Calculated properties

| crystal | symmetry | case | experiment | theory | calculated band gap [eV] |
|---|---|---|---|---|---|
| YNbO4 | #115 | - | YNbO4 (C2/c): optical gap = 4.4 eV (at an unstated temperature, from Tauc plots of transmittance, on a single crystal) | DFT (PBEsol) | 1.66 |
| HgAl2S4 | I-4 | at 2 GPa | - | HSE06@PBE | 3.35 |
| β-NaFeO2-type ZnGeN2 | - | - | band gap = 3.2 eV | HSE06@PBE | 3.26 |
| HfMoN2 | Pnnm | -0.5% uniaxial strain along [010] | - | DFT (PBE) | 0.00 |
| W2SSe3 | - | sheet, -0.5% biaxial strain in its plane | - | DFT (PBE) | 0.00 |
| Al2PSb | R3m | -1% biaxial strain in the (10-10) plane | - | hybrid DFT (HSE06) | 1.05 |
| HfTi3Si8 | Pmm2 | - | - | PBE+SOC | 0.00 |
| SnSiO4 | #216 | - | - | GW (G₀W₀@LDA) | 6.24 |
| ZrNi4Zn | F-43m | -1.6% uniaxial strain along [001] | - | PW91 | 0.00 |
| Ta6PtAl | #200 | on the lattice of Mo6PtAl | - | DFT (PBE) | 0.00 |
| CdHgSSe | #160 | -3% biaxial strain in the (0001) plane | - | WC | 0.00 |
| rutile-type SiO2 | - | - | optical gap = 8.75 eV (single crystal, 290 K, optical absorption threshold) | hybrid DFT (HSE06) | 7.50 |